DFT results

Q: What does DFT (PBE) give for M-type hexaferrite BaFe$_{12}$O$_{19}$?
A: The magnetization M is 0.62 Bohr magnetons per atom.
Experiment gives it a saturation moment per atom of 0.616 μB (M-type magnetoplumbite).

Q: What does hybrid DFT (HSE06) give for GdFeO3-type YTiO$_{3}$?
A: The magnetization M is 0.20 Bohr magnetons per atom.
When YTiO3 (Pnma) is measured, the saturation moment per atom is 0.168 μB (orthorhombic GdFeO3-type perovskite, single crystal, 5 K, SQUID magnetometry).

Task: estimate the r²SCAN+D3 result for orthorhombic calcium zirconate (space group Pnma).
Answer: single-crystal elastic constant C33 272 GPa, single-crystal elastic constant C44 85.3 GPa and single-crystal elastic constant C66 97.9 GPa

Task: estimate the MS2 result for rock-salt MnO (space group Fm-3m).
Answer: ω$_{TO}$(Γ) 222 cm⁻¹
In experiments on it, the zone-centre TO phonon is 262 cm⁻¹ (infrared reflectivity oscillator fit).

Q: What does BEEF-vdW give for Na3Sn2ClF6 (space group R-3c)?
A: The calculated bandgap is 3.54 eV.
In the lab, it shows an optical gap of 3.88 eV (UV-vis-NIR diffuse reflectance edge).

Q: What does LAK give for gadolinium hexaboride (GdB$_{6}$) (space group Pm-3m)?
A: The Gd spin magnetic moment m$_{s}$ is 7.00 Bohr magnetons.
Measurements on it find an ordered moment of 6.9 μB (for Gd, neutron diffraction).

Q: What does hybrid DFT (HSE06) give for tin selenohypodiphosphate (Sn$_{2}$P$_{2}$Se$_{6}$) (space group P2$_{1}$/c) (on the r2SCAN+rVV10 structure)?
A: The calculated bandgap is 1.73 eV.
In the lab, it shows a band gap of 1.73 eV (single crystal).

Q: What does PET-OMat (a learned potential that was trained on PBE), at its own relaxed structure and not DFT's give for zinc selenide (ZnSe)?
A: The E$_{form}$ is -0.71 eV atom⁻¹.
Experiment gives ZnSe (F-43m) a formation enthalpy of -38 kcal/mol (298 K).

Q: What does r²SCAN-L give for rhombohedral CsGeCl3 (space group R3m)?
A: The calculated minimum direct band gap is 2.28 eV.

Q: What does DFT (r2SCAN) give for defect chalcopyrite mercury indium selenide?
A: The cell parameter a is 5.944 angstrom and the lattice constant c is 11.655 angstrom.
When it is measured, a = 5.764, c = 11.8 Å.

Q: What does SCAN give for stibnite Sb2S3 (space group Pnma)?
A: The cell parameter a is 11.725 angstrom, the lattice constant b is 3.850 angstrom and the lattice constant c is 11.241 angstrom.
When Sb2S3 (Pnma) is measured, a = 11.305, b = 3.836, c = 11.223 Å (225 K, diffraction, on the paper's own axes).

Q: What does optB88-vdW give for η-carbide-type Ti$_{4}$Ni$_{2}$O?
A: The cell volume per atom is 12.8 Å³/atom.
In the lab, it shows a volume of 12.98 Å³/atom (diffraction).

Task: estimate the PET-OMat, harmonic, on a structure that the potential relaxed and DFT didn't result for Td-tungsten ditelluride (remark: without LO-TO splitting).
Answer: maximum zone-center phonon frequency (no LO-TO splitting) 228 cm⁻¹

Q: What does optB88-vdW give for zirconium trisulfide (ZrS$_{3}$) (space group P2$_{1}$/m) (remark: without LO-TO splitting)?
A: The maximum zone-center phonon frequency (no LO-TO splitting) is 499 cm⁻¹.
In the lab, it shows a highest zone-centre phonon of 530 cm⁻¹ (Raman).

Task: estimate the DFT (r2SCAN) result for BaHgS$_{2}$ (space group Pmc2$_{1}$).
Answer: E$_{form}$ -1.39 eV atom⁻¹

Q: What does G₀W₀@HSE06 give for wüstite (iron(II) oxide) (on the r2SCAN+U structure)?
A: The calculated minimum direct band gap is 2.82 eV.

Task: estimate the BLYP result for KBOC (K$_{3}$B$_{6}$O$_{10}$Cl) (space group R3m).
Answer: cell parameter a 10.223 angstrom and lattice constant c 9.190 angstrom
When it is measured, a = 10.075, c = 8.864 Å (296 K, diffraction).

Task: estimate the r²SCAN+D3 result for triclinic ruthenium tetraphosphide.
Answer: calculated bandgap 1.32 eV
In the lab, it shows a band gap of 0.64 eV (h, triclinic, powder, 400 to 550 K, thermal gap, twice the resistivity activation energy, resistivity vs temperature).

Q: What does OFR2 give for monoclinic gallium telluride (space group C2/m)?
A: The calculated minimum direct band gap is 1.20 eV.
As measured, it has a band gap of 1.64 eV (single crystal, 295 K, optical absorption).

Task: estimate the DFT (PBEsol) result for LiAlSi$_{2}$O$_{6}$ (space group C2/c).
Answer: shear modulus (isotropic average) 78.5 GPa, isotropic modulus of elasticity E 198 GPa, Poisson coefficient ν in the isotropic approximation 0.261, single-crystal elastic constant C11 211 GPa, single-crystal elastic constant C12 93.2 GPa and single-crystal elastic constant C13 101 GPa
As measured, it has a shear modulus of 72 GPa (spodumene, single crystal, 298 K, isotropic aggregate value) and a Poisson's ratio of 0.26 (spodumene, isotropic Voigt-Reuss-Hill average from single-crystal elastic constants). As measured, LiAlSi2O6 (keatite type, P41212) has a Young's modulus of 118 GPa (ceramic).

Q: What does vdW-DF-cx give for EuF3 (space group Pnma)?
A: The cell parameter a is 6.626 angstrom, the lattice constant b is 7.023 angstrom and the lattice constant c is 4.372 angstrom.
Measurements on it find a = 6.623, b = 7.018, c = 4.396 Å (293 K, X-ray diffraction, on the paper's own axes).

Q: What does hybrid DFT (HSE06) give for HgF2 (space group Fm-3m)?
A: The cell parameter a is 5.565 angstrom.
When HgF2 (Fm-3m) is measured, a = 5.537 Å.

Task: estimate the vdW-DF3-opt2 result for Bi12TiO20 (space group I23).
Answer: single-crystal elastic constant C33 124 GPa, single-crystal elastic constant C44 25.4 GPa and single-crystal elastic constant C66 25.4 GPa
Experiment gives it a C44 of 24 GPa (295 K).

Task: estimate the vdW-DF2 result for chalcopyrite AgInSe2 (space group I-42d).
Answer: cell parameter a 6.417 angstrom and lattice constant c 12.344 angstrom
When it is measured, a = 6.102, c = 11.69 Å (chalcopyrite, 298 K).

Task: estimate the rVV10 result for cesium bismuth bromide perovskite.
Answer: cell volume per atom 38.4 Å³/atom
In experiments on Cs3Bi2Br9 (P-3m1), the volume is 38.79 Å³/atom (diffraction).

Task: estimate the r²SCAN with its own U and V result for barium manganese arsenide (BaMn$_{2}$As$_{2}$) (space group I4/mmm) (on the r2SCAN structure).
Answer: calculated bandgap 0.97 eV
Experimentally, BaMn2As2 (I4/mmm) has a band gap of 0.86 eV (single crystal, infrared transmission).

Task: estimate the PBE0 result for LiCa$_{3}$OsO$_{6}$ (space group R-3c).
Answer: cell parameter a 9.263 angstrom and lattice constant c 10.736 angstrom
As measured, LiCa3OsO6 (R-3c) has a = 9.274, c = 10.78 Å (290 K, diffraction).

Q: What does optB86b-vdW give for Heusler Co$_{2}$TiSn?
A: The E$_{form}$ is -0.39 eV atom⁻¹.
As measured, it has a formation enthalpy of -154 kJ/mol, or -0.398 eV/atom (powder, 298 K, high-temperature direct synthesis calorimetry).

Task: estimate the r²SCAN+D4 result for delta-Er2S3 (space group P21/m).
Answer: cell volume per atom 22.9 Å³/atom
Measurements on it find a volume of 22.95 Å³/atom (diffraction).

Q: What does optB86b-vdW give for tetragonal dimanganese antimonide (space group P4/nmm)?
A: The Mn spin magnetic moment m$_{s}$ is 3.21 Bohr magnetons.
Experimentally, it has an ordered moment of 3.9 μB (for Mn, site II, neutron diffraction).

Q: What does r²SCAN+D4 give for 1T-chromium ditelluride (space group P-3m1)?
A: The longitudinal sound speed is 2.99 km/s, the transverse speed of sound is 1.54 km/s and the Debye temperature is 168 K.

Task: estimate the DFT (r2SCAN) result for EuVO4 (space group I41/amd).
Answer: magnetization M 1.00 Bohr magnetons per atom